Formula; Symmetry; Case; Theory; Remark; Highest optical phonon frequency at Γ [1/cm]; measured
scandium indium aluminum nitride (ScInAlN3); Imm2; -; PET-OMat-S (machine-learned potential); without LO-TO splitting; 582; -
CeRu2Si2; I4/mmm; -1.5% biaxial strain in the (001) plane; DFT-PBE; without LO-TO splitting; 396; -
yttrium scandium indium nitride (YSc2InN4); I-4m2; -; DFT-PBEsol; without LO-TO splitting; 509; -
1T-germanium(IV) selenide; -; in the unit cell of SnSe2; optB88-vdW; without LO-TO splitting; 230; -
Hf3AuZn2 intermetallic; P-3m1; -; SevenNet-l3i5 (machine-learned potential); without LO-TO splitting; 151; -
alpha-elemental tin; Fd-3m; -; DFT-PBE; without LO-TO splitting; 180; Sn (diamond cubic (alpha-Sn), Fd-3m): highest zone-centre phonon = 198 cm⁻¹ (film, 300 K, Raman spectroscopy)
cesium lithium indium iodide (Cs2LiInI6); P4/mmm; -; PET-MAD-S 1.6 (machine-learned potential); without LO-TO splitting; 189; -
As2B3P; Imm2; ε_biax = +0.8% in the (100) plane; GFN1-xTB (tight binding); without LO-TO splitting; 724; -
AsScSe2Te; R3m; -; r2SCAN+rVV10; without LO-TO splitting; 269; -
tantalum niobium vanadium oxide (TaNbV2O10); Pm; biaxially strained by +2.4% in the (100) plane, cell otherwise fixed; DFT-PBEsol; without LO-TO splitting; 925; -
4H-carborundum; -; ε_biax = +3% in the (0001) plane; DFT-PBE; without LO-TO splitting; 869; unstrained SiC (3-layer polytype, F-43m): highest zone-centre phonon = 795 cm⁻¹ (Raman)
AuAg2Cd intermetallic; Fm-3m; -; DFT-PBEsol; without LO-TO splitting; 150; -
vanadium zinc arsenide (VZnAs); C2; -; MACE-MPA-0 (machine-learned potential); without LO-TO splitting; 230; -
CoPtNi2 intermetallic; C2/m; -; EAM (force field); without LO-TO splitting; 294; -
hafnium germanide (HfGe); Fm-3m; -; DFT (LDA); without LO-TO splitting; 233; -
thorium platinum silicide (ThPt2Si2); I4/mmm; -; DFT-r2SCAN; without LO-TO splitting; 413; -